Computed values

B2 AlCo (Pm-3m) by r²SCAN => volume 11.2 Å3/atom
Al2GaInO6 (R3) by PBE => volume 10.1 Å3/atom
BiGeSbTe4 (R3m), ε_biax = -0.5% in the (0001) plane by LDA => volume 30.2 Å3/atom
InAlS3 (P63/mmc), +0.5% uniaxial strain along [11-20] by PBEsol => volume 20.4 Å3/atom
O2Ti (P42/nmc) by PBEsol => volume 9.7 Å3/atom [experiment: O2Ti (P42/mnm): volume = 10.39 Å³/atom (300 K, diffraction)]
Cu3Ni (R-3m), ε_biax = +0.5% in the (0001) plane by PBE => volume 11.6 Å3/atom
BRe3 (Cmcm), ε_biax = -1.5% in the (001) plane by r²SCAN => volume 12.2 Å3/atom [experiment: unstrained BRe3 (Cmcm): volume = 12.21 Å³/atom (diffraction)]
Au3CuSn4 (P2/m), -2% axial strain in the [001] direction by PET-MAD-S 1.6 (machine-learned potential) => volume 21.8 Å3/atom
As4LaRu4Y (C2/m) by MACE-MPA-0 (machine-learned potential) => volume 18.3 Å3/atom
Se2Zr (P42/nmc) by PET-OMAD-S+D3(BJ) (machine-learned potential) => volume 22.5 Å3/atom
tau-AlMn (P4/mmm) by LDA => volume 12.3 Å3/atom
Al2AsIn2Sb3 (Pmm2), ε_biax = +0.8% in the (100) plane by PET-OMAD-S (machine-learned potential) => volume 30.3 Å3/atom